Calculated properties

compound & space group & functional & volume per atom [Å³/atom] & experiment \\
\hline
tetragonal GaCu4Ho2Si3 & P4mm & r2SCAN & 15.7 & - \\
trigonal S & P3221 & r2SCAN+rVV10 & 23.8 & S (Fddd): volume 25.32 Å³/atom (diffraction) \\
CO2-III & - & rev-vdW-DF2 & 14.8 & CO2 (Pa-3): volume 14.82 Å³/atom (150 K, diffraction) \\
BiSb3Te6 & R3m & rev-vdW-DF2 & 33.3 & - \\